Simulation summary

| formula | space group | system | method | result | measured |
|---|---|---|---|---|---|
| As2Ga3P | P3m1, No. 156 | Se_As (site 1 of 4), 1 in 12 | LDA | unit-cell edge length a 3.946 Å; c lattice constant 19.15 Å; ⟨d⟩ from the doped site to its 4 NNs 2.514 Å; change in average atomic volume 1.359 % | - |
| Cu3SbSe4 | I-42m | Pd substituting for Cu (site 1 of 2), 1 in 12 | PBEsol | unit-cell edge length a 5.636 Å; c lattice constant 11.26 Å; ⟨d⟩ from the doped site to its 4 NNs 2.440 Å; change in average atomic volume 0.626 % | - |
| BrKO4 | I41/a, No. 88 | - | PBEsol | unit-cell edge length a 5.515 Å; c lattice constant 13.00 Å | - |
| CdSe4Zn3 | P-43m, No. 215 | - | PBE | unit-cell edge length a 5.856 Å | - |
| anhydrite II (CaO4S) | - | - | r2SCAN | unit-cell edge length a 7.006 Å; lattice constant b 6.204 Å; c lattice constant 7.012 Å | a = 6.992, b = 6.24, c = 6.999 Å (diffraction, on the paper's own axes) |
| As3PSn4 | Pm-3m, No. 221 | S_As, 1 in 12 | PBEsol | unit-cell edge length a 5.669 Å; ⟨d⟩ from the doped site to its 6 NNs 2.839 Å; change in average atomic volume -0.192 % | - |
| PdSSe | P21/c, No. 14 | - | PBEsol | unit-cell edge length a 5.670 Å; lattice constant b 7.682 Å; c lattice constant 5.575 Å; theoretical density 5.947 g/cc; mean nearest-neighbour distance 2.278 Å; β (conventional cell) 90.63 degrees | - |
| Se4SnTi | Imma, No. 74 | - | PBEsol | unit-cell edge length a 7.013 Å; lattice constant b 7.681 Å; c lattice constant 10.73 Å; theoretical density 5.544 g/cc; mean nearest-neighbour distance 2.584 Å; min. internuclear distance 2.548 Å | - |
| cristobalite-like BO4P | - | - | r2SCAN | unit-cell edge length a 4.355 Å; c lattice constant 6.662 Å | a = 4.34, c = 6.65 Å (tetragonal, grown by chemical transport) |
| In2PSb | R3m, No. 160 | - | PBE | unit-cell edge length a 4.449 Å; c lattice constant 21.91 Å | - |
| HfTiN2 | P4/mmm | - | PBE | unit-cell edge length a 3.126 Å; c lattice constant 4.406 Å; theoretical density 9.811 g/cc; mean nearest-neighbour distance 2.203 Å; min. internuclear distance 2.203 Å | - |
| Al2GeNa2Si | P4mm, No. 99 | - | PBE | unit-cell edge length a 4.166 Å; c lattice constant 7.399 Å | - |
| rutile HfO2 | P42/mnm | - | PBE | unit-cell edge length a 4.860 Å; c lattice constant 3.224 Å; theoretical density 9.181 g/cc; mean nearest-neighbour distance 2.095 Å; min. internuclear distance 2.095 Å | HfO2 (phase not stated): density = 10.108 g/cm³ (X-ray diffraction) |
| Mg5S3Se2 | R3m | - | PBE | unit-cell edge length a 4.111 Å; c lattice constant 50.29 Å; theoretical density 2.542 g/cc; mean nearest-neighbour distance 2.490 Å; min. internuclear distance 2.467 Å | - |
| ZrTiSn2S8 | P3m1 | P substituting for S (site 8 of 8), 12.5% P | PBE+D3(BJ) | unit-cell edge length a 3.598 Å; c lattice constant 22.45 Å; ⟨d⟩ from the doped site to its 3 NNs 2.488 Å; change in average atomic volume -1.101 % | - |
| C6GeSi5 | P3m1, No. 156 | B_C (site 6 of 6), 1 in 24 | PBE | unit-cell edge length a 3.127 Å; c lattice constant 15.39 Å; ⟨d⟩ from the doped site to its 4 NNs 1.971 Å; change in average atomic volume 0.819 % | - |
| CuPt-ordered AsGa2Sb | R3m, No. 160 | - | PBEsol | unit-cell edge length a 4.177 Å; c lattice constant 20.48 Å | - |
| berndtite (S2Sn) | P-3m1, No. 164 | Ga_Sn, 1 in 9 | PBE+D3(BJ) | unit-cell edge length a 3.664 Å; c lattice constant 5.571 Å; ⟨d⟩ from the doped site to its 6 NNs 2.504 Å; change in average atomic volume -3.736 % | - |
| GeNi4Si3 | R3, No. 146 | Fe_Ni (next to 1 Ge, 6 Ni and 6 Si), 1 in 16 | PBE | unit-cell edge length a 6.423 Å; c lattice constant 7.982 Å; ⟨d⟩ from the doped site to its 13 NNs 2.605 Å; change in average atomic volume -0.760 % | - |
| As2Ba2Mn3O2 | I-4m2, No. 119 | Te_As, 1 in 8 | PBEsol | unit-cell edge length a 4.055 Å; c lattice constant 20.08 Å; ⟨d⟩ from the doped site to its 4 NNs 2.631 Å; change in average atomic volume 1.474 % | - |
| B12Th | Fm-3m, No. 225 | - | r2SCAN | unit-cell edge length a 7.598 Å; theoretical density 5.477 g/cc; mean nearest-neighbour distance 1.831 Å; min. internuclear distance 1.748 Å | a = 7.612 Å (UB12 type, powder, prepared at 65 kbar, X-ray diffraction) |
| CaCdZn | Ima2, No. 46 | Au_Cd, 12.5% Au | PBE | unit-cell edge length a 4.746 Å; lattice constant b 7.984 Å; c lattice constant 7.556 Å; ⟨d⟩ from the doped site to its 10 NNs 3.091 Å; change in average atomic volume -1.111 % | - |
| Si9Sn | I-4m2, No. 119 | Bi_Sn, 1 in 5 | PBEsol | unit-cell edge length a 3.921 Å; c lattice constant 27.80 Å; ⟨d⟩ from the doped site to its 4 NNs 2.642 Å; change in average atomic volume 0.207 % | - |
| TiTaNi4 | F-43m | Hf substituting for Ti, 1 in 4 | PBE | unit-cell edge length a 6.769 Å; ⟨d⟩ from the doped site to its 16 NNs 2.865 Å; change in average atomic volume 1.360 % | - |